Simulation summary

In3As2Sb [P3m1], Si substituting for Sb, 1 in 4 / DFT-PBE (remark: doubtful: it includes the strain energy of another functional's geometry) / substitutional energy 0.91 eV
TiO2(B) [C2/m], (001) surface, 6.3 Å film / DFT-PBEsol / EA 4.63 eV [measured: TiO2 (rutile, P42/mnm): electron affinity = 4 eV (single crystal, derived from Au barrier height, assuming effective mass 9 m0, Au Schottky barrier)]
orthorhombic SnGe2SiO8 [Cmmm], neutral Va_O defect (next to 1 Ge, 1 Si and 1 Sn), 24-atom cell / DFT-PBEsol / calculated widest band gap in the vicinity of the Fermi level 1.737 eV / calculated E_LUMO − E_HOMO 1.737 eV
Mg2AsI [P3m1], Al substituting for Mg (3-fold site), under -0.75% of biaxial strain in the (0001) plane (on the ordered crystal's own axes), 1 in 18 / DFT-PBE (remark: doubtful: it includes the strain energy of another functional's geometry) / substitutional energy 1.06 eV
trigonal InAl2N3 (11-20) [P3m1], 8.1 Å film / DFT-r2SCAN / EA 3.84 eV
orthorhombic Ti2TaNbSi2Ge2 [Pmm2] / PET-OMat-S (machine-learned potential) / highest Γ-point phonon frequency of the simulation cell 382.0 cm^-1 / ΔE_mix vs. Pmmn TiNbSiGe and Pmmn TiTaSiGe -0.022 meV atom⁻¹
GeO2 [Pa-3], (001) surface, 4.8 Å film / HSE06@PBE / calculated min. direct gap 2.570 eV [measured: bulk GeO2 (rutile, P42/mnm): band gap = 4.68 eV (10 K, optical absorption)]
orthorhombic disilver selenide (100), 9.0 Å film / HSE03 / E_vac − E_VBM 5.83 eV
orthorhombic AlGa2N3 [Cmc21] / SevenNet-l3i5+D3(BJ) (machine-learned potential) / volume per atom 11.1 Å³ per atom
hexagonal CoCu [P-6m2] / PET-OMat-S (machine-learned potential) / volume per atom 11.3 Å³ per atom
monoclinic InGa3N2As2 [Pm] / DFT-PBEsol / volume per atom 17.4 Å³ per atom
rhombohedral AgInTe2 (silver indium ditelluride) [R-3m], (11-20) facet, 4.2 Å film / optB88-vdW (remark: doubtful: it includes the strain energy of another functional's geometry) / surface energy per unit area 0.32 J/m^2
TiTaSi4 [F222], neutral Ti vacancy, 36-atom cell, from the pure elements / MACE-MPA-0 (machine-learned potential) / formation energy 3.49 eV
monoclinic Rb2Mg8YLuSb8 [C2/m] / RPBE (remark: doubtful: it includes the strain energy of another functional's geometry) / formation enthalpy -0.52 eV atom⁻¹
rhombohedral ScInO3 [R-3] / r2SCAN+rVV10 / bulk modulus B_0 187 GPa
cubic Ir4In5Ga3 [P-43m], Cd_Ga defect, 1 in 6 / PET-OMat-S (machine-learned potential) / substitutional energy 0.57 eV